Simulation summary

Experiment gives bulk LiInS2 (Pna21) a band gap of 3.54 eV (single crystal). According to optB88-vdW, the (100) orthorhombic lithium indium disulfide surface in Pna2_1 (10.3 Å thin film) has a calculated energy band gap of 1.70 eV.

According to GAM, the (010) surface of triclinic Na3LiWO5 (sodium lithium tungsten oxide) in P-1 (11.4 Å thin film) has a calculated energy band gap of 2.83 eV.

At the r2SCAN+rVV10 level, the (10-10) hexagonal Sc-Fe-Ga-Sn compound Sc3FeGa3Sn2 surface in P-62m (12.0 Å thin film) shows a calculated energy band gap of 0.00 eV.

At the HSE06 level, the (100) surface of Ge5Si3C2 in Imm2 (5.4 Å film) shows a calculated energy band gap of 0.00 eV.

At the HSE06 level, the (101) tetragonal Ag-Zn-Sn compound Ag2Zn2Sn surface in P4/mbm (10.7 Å thin film) shows a calculated energy band gap of 0.00 eV.

In experiments on WO3 (phase not stated), the band gap is 2.8 eV (orthorhombic). At the HSE06@PBE level, WO3 in P4/nmm shows a calculated energy band gap of 2.20 eV.

According to PBEsol+DMFT, tetragonal Ti-Nb-Co compound Ti5NbCo4 in P4/mmm has a calculated energy band gap of 0.00 eV.

According to HSE06, tetragonal ordered Ta1.75Nb0.25Au in I4mm has a calculated energy band gap of 0.00 eV.

According to r2SCAN, orthorhombic aluminum orthoniobate in P2_12_12 has a calculated energy band gap of 2.71 eV.

In the lab, CeBr3 (P63/m) shows an optical gap of 3.6 eV (film, lowest absorption peak). According to HSE06, hexagonal cerous bromide in P6_3/m (remark: doubtful: the run may have ended in a false, metastable or unconverged electronic or spin state) has a calculated energy band gap of 3.73 eV.

At the HSE06 level, the (100) surface of CeRh2Ge2 in I4/mmm (6.2 Å film) shows a calculated energy band gap of 0.00 eV.

According to HSE06, the (100) tetragonal As4 Be1 Ge2 Zn1 surface in I-4 (11.0 Å thin film) has a calculated energy band gap of 1.30 eV.

When GeS2 (amorphous) is measured, the optical gap is 3.15 eV. According to N12-SX, orthorhombic germanium disulphide in Fdd2 has a calculated energy band gap of 3.71 eV.

According to HSE06, the (110) cubic Y-Zn-Al compound Y2ZnAl surface in Fm-3m (5.0 Å thin film) has a calculated energy band gap of 0.00 eV.

At the optPBE-vdW level, the (110) surface of TlCu3Se2 in C2/m (11.1 Å film) shows a calculated energy band gap of 0.90 eV.

At the HISS level, the (010) orthorhombic H2 I1 Na3 surface in Immm (9.4 Å thin film) shows a calculated energy band gap of 4.96 eV.

At the LDA level, the (11-20) rhombohedral Cd2 S3 Se1 Zn2 surface in R3m (4.0 Å thin film) shows a calculated energy band gap of 2.51 eV.

According to mBEEF, the (100) surface of monoclinic LaZrNbN3 (lanthanum zirconium niobium nitride) in P2_1/m (11.2 Å thin film) has a calculated energy band gap of 0.00 eV.

According to HSE06+D3, Al2Te5 in C2/m has a calculated energy band gap of 1.46 eV.

At the HSEsol level, the (11-20) surface of RbScHgBr6 in P312 (14.1 Å film) shows a calculated energy band gap of 3.53 eV.

In experiments on bulk Y2Ti2O5S2 (Ruddlesden-Popper type layered perovskite, tetragonal, I4/mmm), the band gap is 1.9 eV (powder, UV-vis diffuse reflectance spectroscopy). According to HISS, the (101) tetragonal yttrium titanium oxysulfide surface in I4/mmm (3.7 Å thin film) has a calculated energy band gap of 3.06 eV.

According to HSE06, the (100) triclinic Pd-Au-Ag compound Pd5Au4Ag2 surface in P-1 (4.8 Å thin film) has a calculated energy band gap of 0.00 eV.

At the PBEsol level, the (010) monoclinic tungsten diarsenide surface in C2/m (4.9 Å thin film) shows a calculated energy band gap of 0.00 eV.

According to HSE06, the (10-11) surface of rhombohedral Sn4Bi2P (tin bismuth phosphide) in R-3m (11.0 Å thin film) has a calculated energy band gap of 0.00 eV.